## Bi2GeTe4 (#166), external pressure of 4.5 GPa
PBE results
remark: doubtful: the gap is so narrow that the bands may be inverted
mean electron effective mass: 0.04 electron masses

## Cl3Cs2I3Te (#160)
PBEsol results
mean electron effective mass: 0.46 electron masses

## Li6F5Br (P2/m)
rev-vdW-DF2 results
mean electron effective mass: 0.73 electron masses

## ordered Mg0.375Zn0.625O (#6)
r2SCAN results
mean electron effective mass: 0.28 electron masses

## 2H-WSe2 (P63/mmc), -3% biaxial strain in the (0001) plane
LDA results
mean electron effective mass: 0.35 electron masses

## Hf2O12Si2SnZr (#5), [010] axis strained uniaxially by -3%
LDA results
mean electron effective mass: 0.88 electron masses

## Sn3HfO8 (P2/m)
PBE results
mean electron effective mass: 0.24 electron masses

## Li6S2HI (C2)
PBEsol results
mean electron effective mass: 0.45 electron masses

## Hf2SnSiO8 (Imm2)
PBE results
mean electron effective mass: 0.47 electron masses

## LaAlO3 (LAO) (#140), strained +3% in shear between [110] and [001]
PW91 results
mean electron effective mass: 0.66 electron masses

## O2SnZn (#99)
LDA+U results
remark: doubtful
mean electron effective mass: 0.34 electron masses

## Na3InF6 (sodium hexafluoroindate) (#225)
SCAN results
mean electron effective mass: 0.58 electron masses

## N4O4Ta3V (#8), keeping the Ta3NbN4O4 lattice
PBEsol results
mean electron effective mass: 1.09 electron masses

## Ag2CO3 (silver(I) carbonate) (#12), keeping the Na2CO3 lattice
mBJ results
mean electron effective mass: 0.55 electron masses

## ordered W0.5Mo0.5Se1.75Te0.25 (#156)
GFN1-xTB (tight binding) results
mean electron effective mass: 0.84 electron masses

## SSe4Sn3Te (#8)
r2SCAN results
mean electron effective mass: 0.29 electron masses

## BaHf2O6Pb (#123)
LDA+U results
remark: doubtful
mean electron effective mass: 0.83 electron masses

## ordered In0.2Al0.8As0.8Sb0.2 (#44), [100] axis strained uniaxially by +1.2%
LDA results
mean electron effective mass: 0.12 electron masses

## MgCdZn2S4 (P3m1), -0.75% uniaxial strain along [11-20]
PBE+D3(BJ)+U results
mean electron effective mass: 0.20 electron masses

## ScCu3In2O6 (C2/m)
WC results
mean electron effective mass: 0.59 electron masses

## GeLaO7SiY (#1), under biaxial strain of +1.2% in the (010) plane
r2SCAN results
mean electron effective mass: 0.51 electron masses

## LiPO3 (R3m)
rVV10 results
mean electron effective mass: 0.65 electron masses

## Sc2Cd3SnO8 (Cm)
PBEsol results
mean electron effective mass: 0.30 electron masses

## SrTiO3 (STO) (#194), under biaxial strain of +2.4% in the (0001) plane
PBE results
mean electron effective mass: 0.63 electron masses
expt.: SrTiO3 (Pm-3m): electron mass = 1.8 mₑ (roughly, a density-of-states mass, at light doping, below 9 K, from the electronic specific heat, on Nb-doped single crystals)